Simulation summary

Formula & Symmetry & System & Method & Remark & Result & expt. \\
\hline
BiSb$_5$Se$_3$Te$_6$ & - & 2D form & DFT (PBEsol) & - & mean electron effective mass 0.09 electron masses & - \\
ordered W$_{0.8}$Mo$_{0.2}$C & Cm & at 5 GPa & r2SCAN meta-GGA & - & density of states within about 0.2 eV of the Fermi level 0.146 states/eV per atom & - \\
Mg$_2$ZrSiO$_6$ & R3 & - & DFT (PBE) & doubtful & hole mass (harmonic mean over directions) 2.618 m_e & - \\
SrLa$_2$SnO$_6$ & P2$_1$/c & - & SevenNet-0 (machine-learned potential) & - & volume 16.1 Å³ per atom & - \\
C15 CaAl2 & Fd-3m & - & PBEsol+D3(BJ) & - & volume 20.0 Å³ per atom & volume 21.49 Å³/atom (diffraction) \\
W$_3$TeO$_{12}$ & Pmmm & - & DFT (PBE) & - & volume 14.0 Å³ per atom & - \\
BN & F-43m & - & r2SCAN+D3(BJ) & - & theoretical smallest direct gap 9.609 eV & BN (hexagonal (layered), P63/mmc): smallest direct gap 6.42 eV (film, 300 K, photocurrent excitation spectroscopy) \\
V$_2$HfTa$_2$C$_5$ & Immm & biaxial ε$_∥$ = +1.6%, (010) plane & DFT (PBEsol) & - & volume 10.7 Å³ per atom & - \\